{"formula": "Sn3Ti2S7Se3", "sg": "No. 156", "case": "-1.5% uniaxial strain along [11-20]", "xc": "rVV10", "remark": "without LO-TO splitting", "highest zone-center phonon frequency [cm⁻¹]": 345}
{"formula": "Ta2GaB", "sg": "P63/mmc", "xc": "HSE06", "lowest optical phonon at the zone centre (negative if imaginary) [cm⁻¹]": 65.84}
{"formula": "Cd4ZnSSe4", "sg": "No. 44", "case": "+3% shear strain between [100] and [010]", "xc": "GW (G0W0 from r2SCAN)", "calculated smallest direct gap [eV]": 1.607}
{"formula": "YPb2", "sg": "Cmcm", "case": "+1.5% biaxial strain in the (100) plane", "xc": "PET-MAD-S 1.6 (machine-learned potential)", "lowest optical phonon at the zone centre (negative if imaginary) [cm⁻¹]": 27.72}
{"formula": "Sn5PbTe6", "sg": "No. 12", "xc": "HSE06", "remark": "doubtful", "mean electron effective mass [electron masses]": 0.12}
{"formula": "GaInZn2Sr", "sg": "No. 107", "xc": "PBEsol", "formation energy [eV per atom]": -0.32}
{"formula": "Co6MoNb", "sg": "No. 123", "xc": "PBEsol", "bulk modulus [GPa]": 254}
{"formula": "B19 TiPt", "sg": "Pmma", "case": "-1% biaxial strain in the (001) plane", "expt.": "unstrained TiPt (Pm-3m): volume = 16.26 Å³/atom (diffraction)", "xc": "r2SCAN", "volume [Å³ per atom]": 15.2}
{"formula": "Ni2WTi3", "sg": "No. 123", "case": "on the lattice of Ti3WIr2", "xc": "HISS", "calculated band gap [eV]": 0.00}
{"formula": "ordered InAs0.4Sb0.6", "sg": "No. 44", "expt.": "InAs0.4Sb0.6 (alloy, F-43m): optical gap = 0.1 eV (298 K, approximate composition of gap minimum; may be raised by Moss-Burstein shift, optical absorption)", "xc": "HISS", "calculated smallest direct gap [eV]": 0.475}
{"formula": "ordered Sr0.5Ca0.5O", "sg": "No. 166", "xc": "PBEsol", "volume [Å³ per atom]": 15.1}
{"formula": "CsGeP", "sg": "No. 156", "xc": "QSGW", "calculated band gap [eV]": 0.97}
{"formula": "RhPt5", "sg": "No. 123", "xc": "LAK", "calculated band gap [eV]": 0.00}
{"formula": "PdTa3", "sg": "No. 223", "xc": "r2SCAN", "lowest optical phonon at the zone centre (negative if imaginary) [cm⁻¹]": 81.71}
{"formula": "Ga3P2As", "sg": "No. 119", "xc": "HSE06", "volume [Å³ per atom]": 21.1}
{"formula": "wurtzite ZnS", "sg": "No. 186", "expt.": "band gap = 3.91 eV (2H, 2 K, gap at Gamma)", "xc": "HISS", "calculated smallest direct gap [eV]": 3.992}